Calculated properties

GGA-PBEsol gives ZnNi2In (space group Pmm2, No. 25) (lattice fixed to that of ZnPt2In) an average nearest-neighbour interatomic distance of 2.651 Å and an average Ni-site bond length (12 nearest neighbors) of 2.812 Å.
r2SCAN+D3(BJ) predicts that TiMo2Se6 (space group P3m1, No. 156) (biaxial ε_∥ = -1.5%, (0001) plane) has a V/N of 20.4 Å³/atom.
PET-OMat-S (machine-learned potential) predicts that Nb2Re3 (space group C2/m) has an E_f of -0.07 eV per atom.
HSE predicts that SrPt3Al2 (space group P6/mmm, No. 191) has a wavenumber of the lowest-lying optical phonon at the Brillouin zone centre (negative if imaginary) of 48.56 cm^-1.
r2SCAN+D3(BJ)-ATM predicts that MgSc2ZrN4 (space group I-42m, No. 121) has an E_f of -1.68 eV per atom.
HSE06+SOC gives InMnGaF6 (space group P312, No. 149) a theoretical electronic band gap of 4.53 eV.
HSE predicts that zinc-blende ZnO (+2.4% strain along [001], no Poisson relaxation) (remark: without LO-TO splitting) has a highest optical phonon frequency at Γ of 376 cm^-1. Experiment gives ZnO (P63mc) a highest zone-centre phonon of 552 cm⁻¹ (the silent B1 mode, at 10 K, by inelastic neutron scattering, on a single crystal).
HISS+SOC predicts that YHfAl6 (space group P-6m2) has a DOS within ~0.2 eV of E_F of 0.206 states/eV per atom.
r²SCAN gives In2PSb (space group C2/m) an aggregate shear-wave velocity V_S of 1.973 km/s and a θ_D from elastic constants of 227.2 K.
HSEsol gives Ru3Rh (space group Pm-3m, No. 221) (remark: doubtful: it includes the strain energy of another functional's geometry) an enthalpy of mixing ΔH_mix with respect to pure Fm-3m rhodium and Fm-3m ruthenium of -6.034 meV/atom.
GGA-PBEsol gives NbAl2Mn3 (space group P4/mmm, No. 123) an incompressibility of 179 GPa.
BEEF-vdW gives LaPdMnGe2 (space group I-4m2) (at 10 GPa) a net magnetic moment μ of 0.74 μ_B/atom.
GGA-PBEsol gives La2Cu2GeAl (space group P-6m2) a wavenumber of the lowest-lying optical phonon at the Brillouin zone centre (negative if imaginary) of 35.27 cm^-1.
WC gives CaScTaIr2 (space group I-4m2, No. 119) a V/N of 20.6 Å³/atom.
MACE-MPA-0 (machine-learned potential) gives Zn5NiV4O16 (space group C2/m, No. 12) a Hill shear modulus of 40.86 GPa, an E_VRH of 109.4 GPa, a maximum zone-centre phonon frequency ω_max of the modelled cell of 846.6 cm^-1, an excess enthalpy over a mechanical mixture of Cmce Zn3V2O8 and Cmce Ni3V2O8 of 2.053 meV/atom, a polycrystalline Poisson's ratio ν (Hill average) of 0.339 and a polycrystalline longitudinal sound velocity of 6.014 km/s.
SevenNet-l3i5+D3(BJ) (machine-learned potential) predicts that Sr2ZnO3 (space group Imm2, No. 44) (remark: doubtful; without LO-TO splitting) has a highest optical phonon frequency at Γ of 528 cm^-1.
SevenNet-0 (machine-learned potential) predicts that BaCuZnSn (space group R3m, No. 160) has a V/N of 26.1 Å³/atom.
GGA-PBEsol predicts that double perovskite Ba2ScTaO6 (space group Fm-3m) (remark: without LO-TO splitting) has a highest optical phonon frequency at Γ of 809 cm^-1.
CAM-B3LYP predicts that RuGa2 (space group Fddd, No. 70) has a theoretical electronic band gap of 2.86 eV. In experiments on it, the optical gap is 0.85 eV (300 K, direct).
HSE predicts that Ti2Pt2Ag2InAl (space group P-4m2) has a DOS within ~0.2 eV of E_F of 0.308 states/eV per atom.
WC gives BaPd2Au4 (space group I4/mmm, No. 139) (remark: doubtful: it includes the strain energy of another functional's geometry) an E_f of -0.36 eV per atom.
PET-OMat-S (machine-learned potential) gives VWAgPt (space group Pmmm, No. 47) a Hill shear modulus of 76.21 GPa, an E_VRH of 203.9 GPa, a polycrystalline Poisson's ratio ν (Hill average) of 0.338, a polycrystalline longitudinal sound velocity of 4.628 km/s, an aggregate shear-wave velocity V_S of 2.291 km/s and a θ_D from elastic constants of 307.9 K.
rVV10 predicts that PdTeBr2 (space group P2_1/m, No. 11) has an E_f of -0.56 eV per atom.
GGA-PBEsol predicts that CaAuZn2 (space group R3m, No. 160) has a θ_D from elastic constants of 217.6 K.
r2SCAN+D3(BJ) predicts that 1T-hafnium disulfide (space group P-3m1, No. 164) has a theoretical electronic band gap of 1.36 eV. As measured, it has a band gap of 1.7 eV.
BEEF-vdW predicts that LaPd2Au2Ag (space group Imm2, No. 44) has a DOS within ~0.4 eV of E_F of 0.285 states/eV per atom.
GGA-PBEsol predicts that ScAg2Zn3 (space group P6/mmm, No. 191) has a V/N of 16.6 Å³/atom.
GGA-PBEsol gives Ca4BaTe5 (space group I4/mmm, No. 139) (remark: doubtful) a one-third of the trace of the high-frequency dielectric tensor of 6.781 and an orientationally averaged refractive index in the long-wavelength limit of 2.604.
SevenNet-0 (machine-learned potential) predicts that bismuth sodium titanate (space group R3, No. 146) has a wavenumber of the lowest-lying optical phonon at the Brillouin zone centre (negative if imaginary) of 102.7 cm^-1.
GFN1-xTB (tight binding) predicts that In2GaP3 (space group P3m1) (-2.25% biaxial strain in the (0001) plane) has an E(ε) − E(0) of 10.62 meV/atom and a mean in-plane stress σ_∥ (positive = tensile) of -3.088 GPa.
GGA-PBEsol predicts that NaKTe (space group F-43m, No. 216) has a polycrystalline Poisson's ratio ν (Hill average) of 0.326, a polycrystalline longitudinal sound velocity of 3.034 km/s, an aggregate shear-wave velocity V_S of 1.542 km/s and a θ_D from elastic constants of 152.7 K.
B3LYP gives magnesium metaborate (space group Cccm, No. 66) a theoretical electronic band gap of 7.80 eV.